KNb3O8 (Cmcm): calculated and measured properties

Band gap: experiment: 3.7 eV (powder); 3.06 eV (optical gap, solid-state synthesis, photocatalyst powder) | calculated: HSEsol 4.20 eV; PBE 2.64 eV; mTASK, on the r²SCAN structure 3.78 eV; optB86b-vdW 2.66 eV; LC-ωPBE, on the r²SCAN structure 9.62 eV; B3LYP, on the r²SCAN structure 4.45 eV; DD-r²SCANH with spin-orbit coupling, on the r²SCAN structure 5.28 eV; PBE0 4.97 eV; QSGW, on the r²SCAN structure 5.74 eV; r2SCAN 3.11 eV; LDA 2.67 eV; r²SCAN+D4 3.12 eV; PBEsol with ACBN0's U's, on the r²SCAN structure 4.02 eV; r²SCAN+rVV10 3.11 eV
Volume: experiment: 14.91 Å³/atom (diffraction) | calculated: BEEF-vdW 15.81 Å³/atom; vdW-DF3-opt2 15.05 Å³/atom; PBE0 15.18 Å³/atom; r²SCAN+rVV10 14.89 Å³/atom; HSE06+D3 14.65 Å³/atom; r2SCAN 15.13 Å³/atom; HSE06 15.18 Å³/atom; vdW-DF2 15.96 Å³/atom; PBEsol 15.02 Å³/atom; AM05 15.26 Å³/atom; r²SCAN+D4 14.99 Å³/atom; rVV10 15.34 Å³/atom; PBE 15.64 Å³/atom; LDA 14.38 Å³/atom